DFT results

* B2 RuTa: DFT-PBE average volume per atom 16 A^3/atom [experimental value: volume = 16.19 Å³/atom (diffraction)]